compound & space group & system & method & result & lab value \\
\hline
C7H10O5 & P1, #1 & at p = 3 GPa & revPBE0 & calculated lowest direct band-gap energy E_dir 7.430 eV & - \\
C12H30I4N2 & C2/m & at 6 GPa & HISS+SOC & calculated lowest direct band-gap energy E_dir 3.063 eV & - \\
O7Pb3Sn2 & R-3c, #167 & - & hybrid DFT (HSE06) & calculated lowest direct band-gap energy E_dir 3.370 eV & - \\
SrSe & Pm-3m & on the lattice of BaSe & hybrid DFT (HSE06) & calculated lowest direct band-gap energy E_dir 2.230 eV; hole effective mass (harmonic mean over directions) 0.408 m0 & unstrained SrSe (phase not stated): smallest direct gap 4.47 eV (2 K, at X) \\
C7H4NiO2S7 & C2/c, #15 & at p = 1 GPa & TASK & calculated lowest direct band-gap energy E_dir 0.707 eV & - \\
LiO3Ru & R-3, #148 & - & hybrid DFT (HSE06) & calculated lowest direct band-gap energy E_dir 0.274 eV & - \\
LiH & Fm-3m & - & AM05 & calculated lowest direct band-gap energy E_dir 2.789 eV & - \\
alpha-AgS2Sb & C2/c, #15 & +2.4% (100) biaxial strain & HSE06@PBE & calculated lowest direct band-gap energy E_dir 2.322 eV & unstrained AgS2Sb (miargyrite, C2/c): band gap 1.7 eV \\
MgTiBr6 & R-3 & - & evGW0@r2SCAN & calculated lowest direct band-gap energy E_dir 3.240 eV & - \\
AlAuS2 & I-42d, #122 & - & DFT (PBEsol) & calculated lowest direct band-gap energy E_dir 0.736 eV & - \\
NaO5PZr & C2/c, #15 & - & DD-r2SCANH & calculated lowest direct band-gap energy E_dir 7.459 eV; median energy of optical excitations 13.85 eV & - \\
Cl4Ge2H2 & P2_1/c, #14 & lattice parameters set to Si2H2Cl4 values & HSE06+D3(BJ) & calculated lowest direct band-gap energy E_dir 5.420 eV & - \\
AgCuIn2S4 & I-42m & +1.12% shear strain between [001] and [110] & hybrid DFT (HSE06) & calculated lowest direct band-gap energy E_dir 1.209 eV; median energy of optical excitations 6.520 eV; E_strain 0.228 meV atom⁻¹; shear component of the stress tensor 0.336 GPa & - \\
ordered Cd0.25Zn0.75O & R-3m, #166 & - & DFT (r2SCAN) & calculated lowest direct band-gap energy E_dir 0.889 eV & Cd0.25Zn0.75O (alloy, P63mc): band gap 2.46 eV (film, near-band-edge luminescence) \\
Sn2AlTaO6 & R-3 & on the lattice of Ge2AlTaO6 & rev-vdW-DF2 & calculated lowest direct band-gap energy E_dir 2.399 eV & - \\
BiAlO3 & Pcca & - & DD-r2SCANH & calculated lowest direct band-gap energy E_dir 4.321 eV & - \\
CuGaO6Ti2 & R3, #146 & -3.6% (10-10) biaxial strain & hybrid DFT (HSE06) & calculated lowest direct band-gap energy E_dir 2.056 eV & - \\
hexagonal InGaO3 & P63/mmc & - & r2SCAN+D4 & calculated lowest direct band-gap energy E_dir 2.407 eV & InGaO3 (β-Ga2O3 type, C2/m): band gap 3.3 eV (approximate) \\
Al4As3Ga2Sb3 & P3m1, #156 & - & PBEsol+D3(BJ) & calculated lowest direct band-gap energy E_dir 0.380 eV & - \\
Zn4Cd6SeSTe8 & P1 & +0.5% biaxial strain in the (001) plane & hybrid DFT (HSE06) & calculated lowest direct band-gap energy E_dir 1.640 eV & - \\
BrCl6Cs2Cu & I4/mmm, #139 & - & DFT-LDA & calculated lowest direct band-gap energy E_dir 0.655 eV & - \\
ordered TaSe0.25S2.75 & Pm, #6 & +1% (010) biaxial strain & HSE06+D3(BJ) & calculated lowest direct band-gap energy E_dir 0.622 eV & - \\
Li2O & Pnma & -3% biaxial strain in the (100) plane & MN15 & calculated lowest direct band-gap energy E_dir 9.994 eV & - \\
Zn4SeSTe2 & Aem2 & - & hybrid DFT (HSE06) & calculated lowest direct band-gap energy E_dir 2.168 eV & - \\
C4Cl3CoO4Sn & R3, #146 & - & M11 & calculated lowest direct band-gap energy E_dir 9.876 eV & - \\
CdCu2SiTe4 & Ama2, #40 & +4.5% shear deformation between [100] and [010] & hybrid DFT (HSE06) & calculated lowest direct band-gap energy E_dir 1.220 eV; hole effective mass (harmonic mean over directions) 0.262 m0; E_strain 2.751 meV atom⁻¹; shear component of the stress tensor 0.689 GPa & - \\
B2Br3I3 & Pm & at 4 GPa & HSE06+D3 & calculated lowest direct band-gap energy E_dir 3.539 eV & - \\
Cl5La3O4Ti & Pnma, #62 & - & hybrid DFT (HSE06) & calculated lowest direct band-gap energy E_dir 5.151 eV; hole effective mass (harmonic mean over directions) 0.935 m0 & - \\
Pb2MgSe3 & Immm & - & GLLB-SC & calculated lowest direct band-gap energy E_dir 1.859 eV & - \\
tetragonal BiOBr & P4/nmm & - & B1WC & calculated lowest direct band-gap energy E_dir 3.467 eV & smallest direct gap 3.0 eV (293 K, optical absorption) \\
CdAs2 & I4122 & - & GLLB-SC & calculated lowest direct band-gap energy E_dir 1.261 eV & - \\
C26H12F2N2O4 & P21/c & at 0.5 GPa & HSE06+D3 & calculated lowest direct band-gap energy E_dir 2.461 eV & - \\